Simulation summary

| Compound | Symmetry | Case | Method | Result | experiment |
|---|---|---|---|---|---|
| orthorhombic KNO₃ (nitrate of potash) | Pmmn, no. 59 | - | DFT (r2SCAN) | volume 13.5 Å³ per atom | KNO3 (R3m): volume 15.53 Å³/atom (298 K, diffraction) |
| monoclinic PdCu₂ | C2/m, no. 12 | under uniaxial strain of +1.2% in the [100] direction | DFT (r2SCAN) | lattice constant a 8.122 Å; lattice constant b 3.760 Å; lattice constant c 5.203 Å; density 10.16 g/cm³; mean distance to the nearest neighbour 2.568 Å; shortest distance from Cu to its first shell of neighbours 2.558 Å | - |
| rhombohedral Sc₃In₂Al₂N₇ | R3̄m, no. 166 | ε_biax = +1% in the (0001) plane | hybrid DFT (HSE06) | calculated smallest direct gap 2.369 eV; energy relative to the unstrained cell 3.476 meV/atom; mean in-plane stress, positive in tension 5.093 GPa | - |
| Sc2ZrS4 | Cmmm | - | hybrid DFT (HSE06) | elastic Debye temperature 467.8 K | - |
| orthorhombic TiMo₃CN | Imm2, no. 44 | - | SevenNet-0 (machine-learned potential) | bulk modulus 222 GPa | - |
| orthorhombic IrAsTe | Pmn2₁, no. 31 | - | DFT (PBEsol) | shear modulus (Hill average) 82.33 GPa; Young's modulus (Hill average) 208.4 GPa; Poisson's ratio (Hill average) 0.266; longitudinal speed of sound in a polycrystal 4.903 km/s; transverse speed of sound in a polycrystal 2.769 km/s; elastic Debye temperature 335.9 K | - |
| triclinic OsSi₄As₄ | P1, no. 1 | with the lattice vectors of OsSi₄P₄ | DFT (r2SCAN) | lowest optical phonon at the zone centre (negative if imaginary) 141.3 cm⁻¹; mean electronic relative permittivity 13.85; long-wavelength refractive index (mean over directions) 3.721 | - |
| rhombohedral ordered In₀.₆Al₀.₄As₀.₂Sb₀.₈ | R3m, no. 160 | - | r²SCAN+SOC | volume 31.4 Å³ per atom | - |